NaCl-type indium arsenide (-3% uniaxial strain along [110]) was studied in GFN1-xTB (tight binding) (remark: without LO-TO splitting), where its highest-frequency Γ mode without LO–TO splitting equals 212 cm-1. In the lab, unstrained InAs (F-43m) shows a highest zone-centre phonon of 214.8 cm⁻¹. Mn2NiPt9 (P-3m1, #164) was studied in DFT (PBEsol), where its bulk modulus K equals 254 GPa. Cs5AgCl4 (I4/mmm, #139) was studied in PET-MAD-S 1.6 (machine-learned potential), where its C44 equals 3.64 GPa, its Poisson's ratio from the Hill-averaged bulk and shear moduli equals 0.291, its v_L (polycrystal) equals 2.489 km/s, its transverse elastic wave velocity in the polycrystal equals 1.352 km/s and its Debye temperature from elastic constants equals 127.0 K. Within DFT (PBEsol), Li2HgSiS2Se2 (Fmm2, #42) (remark: without LO-TO splitting) is found to have a highest-frequency Γ mode without LO–TO splitting of 489 cm-1. Cu3GeS4 (I-42m, #121) was studied in DFT (PBEsol), where its resistivity ρ at 300 K equals 26.9 μΩ·cm. Li2CdSnBr6 (R3, #146) (+1.5% biaxial strain in the (10-10) plane) was studied in hybrid DFT (HSE06), where its theoretical band-gap energy equals 3.24 eV. Ti2TaW5 (C2/m) was studied in DFT (r2SCAN), where its density of electronic states g(E) within roughly 0.2 eV on either side of the Fermi level equals 0.934 states/eV per atom. Ruddlesden-Popper Ba2SnO4 (I4/mmm) (+4.5% shear strain between [001] and [100]) was studied in WC, where its theoretical E_g^dir equals 3.158 eV. Within WC, PbTi2SnO6 (R3m) (remark: doubtful: the cells may differ in a second way, such as a distortion that only some of them made, so their differences needn't come from the stated change) is found to have a theoretical E_g^dir of 1.795 eV. Within optB86b-vdW, CsIrSe2 (P-3m1) (on the lattice of CsIrS2) is found to have a theoretical E_g^dir of 1.197 eV. BaScMg2In2 (P-3m1, #164) was studied in DFT (PBEsol) (remark: without LO-TO splitting), where its highest-frequency Γ mode without LO–TO splitting equals 260 cm-1. Within RPA@r2SCAN, HfTa2C2 (Immm, #71) is found to have an enthalpy of formation of -0.76 eV per atom. TlPF6 (R-3m) was studied in DFT (r2SCAN), where its lattice constant c equals 7.404 Å, its ρ equals 4.926 g/cm³, its mean nearest-neighbour (NN) spacing equals 1.789 Å and its maximum first-shell bond length around thallium equals 3.061 Å. Experimentally, TlPF6 (phase not stated) has a density of 4.6 g/cm³ (298 K). Within PBEsol+D3(BJ), wurtzite magnesium selenide (P63mc, #186) (+2% biaxial strain in the (0001) plane, other dimensions held) is found to have a lowest optical phonon frequency at Γ (imaginary shown as negative) of 56.27 cm-1, an average electronic part of the relative permittivity of 4.733, a zero-frequency electronic refractive index (directional average) of 2.176 and an optical anisotropy Δn (n_e − n_o) of 0.035. Measurements on unstrained MgSe (rock salt, Fm-3m) find an electronic permittivity of 5.9 and a refractive index of 2.44 (at 589 nm). Within r2SCAN+rVV10, HfMo3Se2Te6 (P3m1, #156) is found to have a lowest optical phonon frequency at Γ (imaginary shown as negative) of 13.57 cm-1. TiNbRu3Ga (Amm2, #38) (+3% uniaxial strain along [001]) was studied in DFT (r2SCAN) (remark: without LO-TO splitting), where its highest-frequency Γ mode without LO–TO splitting equals 272 cm-1. Within DFT (PBEsol), magnesium molybdate (MgMoO4) (C2/c, #15) is found to have a lowest optical phonon frequency at Γ (imaginary shown as negative) of -139.8 cm-1, an average electronic part of the relative permittivity of 4.584 and a zero-frequency electronic refractive index (directional average) of 2.141. In experiments on MgMoO4 (C2/m), the refractive index is 1.83 (powder, at 589 nm, middle principal value, grain immersion in white light). HfZrN (P3m1, #156) was studied in TM, where its (ρλ)_ab equals 11.11 10⁻¹⁶ Ω m² and its ρ × λ parallel to the c axis equals 9.256 10⁻¹⁶ Ω m². Within PET-MAD-S 1.6 (machine-learned potential), ZrTiMoCu (F-43m, #216) is found to have a shear modulus (VRH average) of 56.66 GPa, a VRH-averaged elastic modulus E of 149.0 GPa, a C11 of 188.9 GPa, a C12 of 106.7 GPa, a C44 of 70.23 GPa and a Poisson's ratio from the Hill-averaged bulk and shear moduli of 0.315. Within AK13, Al5C3N (P63mc) (-1% biaxial strain in the (0001) plane) is found to have a theoretical band-gap energy of 1.38 eV. As measured, unstrained Al5C3N (alloy, P63/mmc) has a band gap of 2.2 eV. Within mTASK, Mg2CdHg4Se7 (R3m, #160) is found to have a hole conductivity effective mass (directional harmonic mean) of 0.225 mₑ. LiRh2Ge (Fm-3m, #225) was studied in WC, where its density of electronic states g(E) within roughly 0.2 eV on either side of the Fermi level equals 0.260 states/eV per atom and its ⟨v_F⟩ equals 8.340 10⁵ m/s. Within DFT (LDA), SrMgSe2 (R-3m, #166) (+1.5% biaxial strain in the (0001) plane, other dimensions held) is found to have a strain energy E_s of 4.239 meV atom⁻¹ and a mean biaxial stress (tension positive) of 1.893 GPa. Within DFT (PBEsol), La3LuN2Se2F2 (Cm) is found to have a cell volume per atom of 20.7 Å³ per atom. ScPdAg (Fmm2) was studied in r2SCAN-L, where its density of electronic states g(E) within roughly 0.4 eV on either side of the Fermi level equals 0.542 states/eV per atom. Within LDA+U, Mg2CdZnO4 (R-3m, #166) (remark: doubtful) is found to have a hole conductivity effective mass (directional harmonic mean) of 1.269 mₑ. Within hybrid DFT (HSE06), ScGaZnO4 (R3m, #160) is found to have a theoretical E_g^dir of 4.206 eV. Within DFT (PBEsol), SrAg2Se2 (P-3m1) is found to have a C13 of 39.42 GPa, a C33 of 85.89 GPa, a C44 of 10.60 GPa, a Poisson's ratio from the Hill-averaged bulk and shear moduli of 0.362, a v_L (polycrystal) of 3.523 km/s and a transverse elastic wave velocity in the polycrystal of 1.640 km/s. monoclinic indium monoselenide (+2.25% shear strain between [010] and [100]) was studied in HSE06+D3(BJ), where its theoretical band-gap energy equals 1.37 eV. Experimentally, unstrained InSe (phase not stated) has a band gap of 1.23 eV (single crystal, 298 K, indirect). Within DFT (r2SCAN), InScO3 (Imma, #74) is found to have a cell volume per atom of 12.2 Å³ per atom. Within DFT (r2SCAN), rubidium arsenate (Rb3AsO4) (P63, #173) (remark: doubtful) is found to have a hole conductivity effective mass (directional harmonic mean) of 7.428 mₑ. Within DD-RSH-CAM, HgAl2Se2 (C2/m, #12) is found to have a theoretical band-gap energy of 1.74 eV.